HgAu2F8 (P4/mcc): calculated and measured properties

Volume
- calculated, r2SCAN meta-GGA: 15.91 Å³/atom
- measured: 15.70 Å³/atom (diffraction)